Calculated properties

Compound	Symmetry	System	Functional	Remark	Calculated smallest direct gap [eV]	lab value
GaAl4As5	Imm2	-	DFT (LDA)	-	1.534	-
BaSnS2	P2_1/c	-1% uniaxial strain along [010]	HSE06@PBE	-	2.478	unstrained BaSnS2 (monoclinic, P21/c): band gap 2.4 eV
Bi2ScSbSe2Te4	-	freestanding sheet	DFT-PBE	-	1.139	-
Li5SbO	F-43m	-	DFT-PBEsol	-	0.826	-
GaAl2As2Sb	P3m1	-	HSE06+D3(BJ)	-	0.789	-
lonsdaleite (C)	-	-	DFT-PBE	-	4.958	C (diamond, Fd-3m): smallest direct gap 7.3 eV
InOH	Fddd	on the lattice of InOF	r2SCAN+D3(BJ)-ATM	-	2.930	-
Hf2ZrSe6	-	freestanding sheet, +3% biaxial strain in its plane	DFT-PBE	-	1.369	-
TiGeSi4N8	F-43m	-	B3LYP	-	4.939	-
GaAlPSb	Pmm2	-	HSE06@PBE	-	0.977	-
CaAl2ZrO6	P4/mmm	on the lattice of PbAl2ZrO6	HSE06@PBE	-	4.393	-
BaBiO2Cl	Cmcm	-2% biaxial strain in the (001) plane	PBE+D4	-	3.410	unstrained BaBiO2Cl (Cmcm): band gap 3.71 eV (powder, UV-vis diffuse reflectance)
GeAsSe	-	freestanding sheet, -1% uniaxial strain in its plane, at right angles to a shortest lattice vector	DFT-PBEsol	-	1.753	-
MgZnGa4O8	F-43m	-	PBE0	-	5.183	Zn0.5Mg0.5Ga2O4 (alloy, spinel, Fd-3m): optical gap 4.75 eV (single crystal, 298 K, direct, from α² extrapolation, optical absorption)
ScBN2	Cm	at 12 GPa	DFT (LDA)	-	0.338	-
BaSe	Fm-3m	on the lattice of BaS	HSE06@PBE	-	2.611	unstrained BaSe (NaCl type, Fm-3m): smallest direct gap 3.66 eV (single crystal, 2 K, direct gap at X point)
Cs2Se	P6_3/mmc	at 0.5 GPa	PW91	-	1.931	-
Pb2SeTe	-	freestanding sheet	PBE0@PBE	-	1.886	-
LiNbO3-type ZnGeO3	R3c	-	HSE06@PBE	-	3.053	-
SiGe7	P-43m	-1% biaxial strain in the (001) plane	B3PW91	doubtful: the step to a band edge, which was taken from another method's bands, may not hold here	1.116	-
Mg3ZnO4	Pmm2	-1.5% biaxial strain in the (010) plane	HSE06@PBE	-	4.546	-
YSc2AlN4	Pm	-	LAK	-	2.647	-
PbTiO2S	P4/mmm	-	hybrid DFT (HSE06)	-	0.938	-
Sn5S7Se3	P3m1	-	PBE0@PBE	-	2.197	-